Computed values

Compound	Space group	Case	Theory	Remark	Result	experiment
Tl2HgSiSe4	I-42m	at 0.5 GPa	HISS+SOC	-	calculated lowest direct band-gap energy E_dir 1.341 eV	-
ordered W0.5Mo0.5Ge2	Cmmm	-	r2SCAN	-	average volume per atom 15 Å³ per atom	-
layered LiCrO2	-	-	PBEsol	-	highest phonon frequency at q = 0 for the cell used in the calculation 564.5 cm^-1; highest spin moment of any atom 2.533 μ_B	ordered moment 2.68 μB (for Cr, neutron diffraction)
copper silicide (Cu3Si2)	R-3m	+1.12% shear, axes [0001] and [1-100]	r2SCAN	-	average DOS within approximately ±0.2 eV of the Fermi level 0.250 states/eV per atom; ΔE vs. the undeformed cell 0.315 meV per atom; tangential stress 0.731 GPa	-
wurtzite BeS	P63mc	-1% biaxial strain in the (0001) plane	PET-MAD-S 1.6 (machine-learned potential)	-	average volume per atom 14 Å³ per atom	-
Ta-Rh compound TaRh2	Cmcm	in the unit cell of TaPt2	r2SCAN+SOC	-	average DOS within approximately ±0.2 eV of the Fermi level 0.894 states/eV per atom	-
Mo-Al compound Mo3Al	Cmcm	-	LDA	-	average DOS within approximately ±0.2 eV of the Fermi level 0.892 states/eV per atom	-
C2Si3	Cm	-	PET-OMat-S (machine-learned potential)	without LO-TO splitting	highest-frequency Γ mode without LO–TO splitting 977 cm^-1	-